| formula | symmetry | system | measured | functional | remark | result |
|---|---|---|---|---|---|---|
| SrSb2SeF | Cmcm, #63 | - | - | rev-vdW-DF2 | - | formation energy -1.62 eV per atom |
| SrZn2Sb2 | P-3m1, #164 | - | volume 27.06 Å³/atom (diffraction) | r²SCAN | - | volume 27.2 Å³ per atom |
| C15 CaAl2 | Fd-3m | - | - | phonons alone in PBEsol, at 300 K | - | mean free path of electrons at 300 K 11.3 nm |
| NbW2Al | P42/mmc | wavelength: 633, thickness: 10 | - | GGA-PBEsol | - | mean absorption of a small sphere in water from 700 to 1350 nm 3.2 μm² per μm³; mean ε2 of the transitions between bands from 800 to 2500 nm 52.6 |
| Pd5InP | P4/mmm, #123 | - | - | GGA-PBEsol | - | resistivity at 300 K of a square wire 8 nm wide 32.4 μΩ cm |
| BeSnF4 | P21, #4 | - | - | r²SCAN | without LO-TO splitting | highest zone-center phonon 850 cm⁻¹ |
| RbKSiO3 | P21 | - | - | GGA-PBEsol | - | density 3.35 g/cm³ |
| BaC8 | P6/mmm, #191 | - | - | r²SCAN | - | volume 12.5 Å³ per atom |
| BiPSe2S2 | P-1 | - | - | r2SCAN+D4 | without LO-TO splitting | highest zone-center phonon 554 cm⁻¹ |
| Na3Cu4Se4 | C2/m, #12 | - | - | r2SCAN+rVV10 | - | volume 19.2 Å³ per atom |
| LiReO4 | C2/m, #12 | - | - | r²SCAN | without LO-TO splitting | highest zone-center phonon 1024 cm⁻¹ |
| KMgBiTe | P4/nmm, #129 | - | - | the learned potential PET-MAD, at its own relaxed structure and not DFT's | - | volume in a learned potential, at its own relaxed structure 34.73 Å³ per atom; formation energy in a learned potential, at its own relaxed structures -0.678 eV per atom; energy above rivals in a learned potential, at its own relaxed structures 204 meV per atom |
| Ta2BC | Cmcm | - | - | r²SCAN | - | spin polarisation of the current, negative for the minority spin 0.0 %; lowest plasma frequency of any direction 4.94 eV; highest plasma frequency of any direction 5.30 eV; resistivity times mean free path 12.6 10⁻¹⁶ Ω m²; resistivity times mean free path, along the best axis 12.3 10⁻¹⁶ Ω m²; resistivity times mean free path, along the worst axis 13.0 10⁻¹⁶ Ω m² |
| Ti2CN | C2/m, #12 | - | - | r²SCAN | - | density 5.14 g/cm³; energy above competing phases 7 meV/atom; states at Fermi level 0.32 per eV per atom |
| Be4PbAs3 | P4/mmm | - | - | r²SCAN | - | density 5.79 g/cm³; cohesive energy 3.38 eV/atom; states at Fermi level 0.20 per eV per atom |
| Sb4Te2Se | R-3m | temperature: 300 | - | a constant relaxation time in r2SCAN with spin-orbit coupling | - | Seebeck coefficient without doping at 300 K 108 μV/K |
| RuCu2AlSi | I4mm | - | - | r²SCAN | - | magnetic moment 0.00 μB per atom |
| cubic BaSnO3 | - | - | - | G0W0@r2SCAN | - | theoretical excess of the least direct gap over the band gap by G0W0, before the exciton 0.46 eV |
| XeIBr | P21/c, #14 | - | - | r2SCAN+rVV10 | - | magnetic moment 0.00 μB per atom |
| Na2Ca(SO4)2 | C2/c | - | density 2.8 g/cm³ (glauberite) | r²SCAN | - | density 2.82 g/cm³; energy above competing phases 0 meV/atom; cohesive energy 4.69 eV/atom |
| Rb4(N3)3I | I4/mmm | - | - | r2SCAN+rVV10 | with a line 81% as strong at 192 cm⁻¹ | strongest Raman line between 120 and 400 cm⁻¹ 162 cm⁻¹ |
| HfSnS3 | Cmc21, #36 | - | - | DD-r2SCANH with spin-orbit coupling | - | theoretical band gap 1.88 eV |
| BaSn4Te3S2 | R-3m | - | - | r²SCAN | - | formation energy -0.69 eV per atom |
| ScRu3Si2 | P6/mmm | - | - | r²SCAN | - | density 7.27 g/cm³; cohesive energy 5.95 eV/atom; states at Fermi level 0.627 per eV per atom |